Calculated properties

Compound, Symmetry, System, Theory, Result, measured
LiRhSiO4, P4122, -, DFT (PBEsol), volume per atom 9.6 Å3/atom, -
IrGe3P3, "Cm, no. 8", -, r2SCAN meta-GGA, volume per atom 17.9 Å3/atom, -
Ta2Lu3N6, "I4/mmm, no. 139", -, r2SCAN meta-GGA, E_f -1.50 eV/atom, -
SnMgLi, "P-6m2, no. 187", -, DFT (PBE), density ρ 3.54 g/cc; formation energy with respect to competing phases 120 meV per atom; crystal binding energy relative to isolated atoms 2.27 eV/atom; density of states at the Fermi energy 0.36 per eV per atom, -
Nd4O9, "C2/m, no. 12", -, r²SCAN+rVV10, E_f -2.75 eV/atom, -
Sn3MgCa5, "Imm2, no. 44", -, HSE06 hybrid DFT, theoretical VBM–CBM gap 1.01 eV, -
Si2B2O7, "C2, no. 5", -, r2SCAN meta-GGA, modulus of volume elasticity 39 GPa; shear modulus G 37 GPa; modulus of elasticity 85 GPa, -
Ni9Ti2Zr, "R-3m, no. 166", -, r2SCAN meta-GGA, magnetic moment per atom 0.00 μB/atom, -
ZnBrCl, "Pmm2, no. 25", -, r²SCAN+rVV10, volume per atom 26.0 Å3/atom, -
ZnCu3O4, "Pc, no. 7", -, r2SCAN meta-GGA, maximum magnetic moment on an individual atom 0.64 Bohr magnetons; magnetization 0.14 T; FM stabilisation energy against the most favourable competing order -64.4 meV per magnetic atom, -
Tc2BiNaO6, "R3, no. 146", -, r²SCAN+rVV10, magnetic moment per atom 0.00 μB/atom, -
Ge3O4F4, P2/m, -, r²SCAN+rVV10, volume per atom 10.3 Å3/atom, -
Sc2O3, R-3c, no spin, r2SCAN meta-GGA, volume per atom 11.7 Å3/atom, "Sc2O3 (Ia-3): volume = 11.89 Å³/atom (296 K, diffraction)"
CdBa2As2, "Ibam, no. 72", -, HSE06 hybrid DFT, theoretical VBM–CBM gap 1.26 eV, -
Mn3As, "Cmcm, no. 63", -, r2SCAN meta-GGA, maximum magnetic moment on an individual atom 4.00 Bohr magnetons; magnetization 0.00 T; magnitude of the spin polarisation P at the Fermi energy 0.0 %, -
NbSe2Cl2, C2/m, -, DFT (PBE), volume per atom 29.4 Å3/atom, NbSe2Cl2 (P-1): volume = 23.68 Å³/atom (diffraction)
IrRb2Cs2O4, "C2/m, no. 12", -, r2SCAN meta-GGA, maximum magnetic moment on an individual atom 1.16 Bohr magnetons; magnetization 0.00 T; FM stabilisation energy against the most favourable competing order -5 meV per magnetic atom, -
TcBi2O5, "C2/c, no. 15", -, HSE06 hybrid DFT, theoretical VBM–CBM gap 2.16 eV, -
WBr2Cl4, "C2/m, no. 12", -, HSEsol, magnetic moment per atom 0.00 μB/atom, -
RhSc2Si2, "C2/m, no. 12", -, r2SCAN meta-GGA, magnetic moment per atom 0.00 μB/atom, -
Ge2SiO6, P2/m, -, r²SCAN+rVV10, density ρ 5.14 g/cc; formation energy with respect to competing phases 112 meV per atom; crystal binding energy relative to isolated atoms 5.51 eV/atom, -
PdYAs, "P-62m, no. 189", compare: mixture, DFT-LDA, theoretical LDA band gap 0.00 eV, -
SnRu4MnV2, "P4/mmm, no. 123", -, r2SCAN meta-GGA, magnetic moment per atom 0.00 μB/atom, -
InAgNa2F7, "Imma, no. 74", -, r2SCAN meta-GGA, theoretical VBM–CBM gap 0.73 eV, -